- ordered HgS₀.₅Te₀.₅ [P4̄m2, tetragonal], -0.5% biaxial strain in the (001) plane: r2SCAN lattice constant a 4.411 Å, unit-cell parameter c 6.270 Å, ρ_calc 7.634 g/cc, mean nearest-neighbour distance 2.660 Å, shortest S–neighbor distance in the first coordination shell 2.610 Å, longest S–X distance (X = first-shell neighbor) 2.610 Å
- δ-AuSn [P63/mmc], +2% uniaxial strain along [1-100]: PBE D(E) averaged from about 0.2 eV below to about 0.2 eV above E_F 0.333 states/eV per atom, mean Fermi speed 11.23 10⁵ m/s, strain energy E_s 0.471 meV atom⁻¹, uniaxial stress (tension positive) 0.476 GPa
- zinc-blende ZnS, +2.4% shear strain between [001] and [110]: GW (G₀W₀@PBE) calculated E_g 3.30 eV; vs expt.: ZnS (sphalerite, F-43m): band gap = 3.8 eV (p-type)
- aluminum antimonide [F4̄3m, cubic]: PET-MAD-S 1.6+D3(BJ) (machine-learned potential) (remark: without LO-TO splitting) highest Γ-point phonon frequency 311 cm⁻¹; vs expt.: highest zone-centre phonon = 319 cm⁻¹ (infrared reststrahlen reflectivity)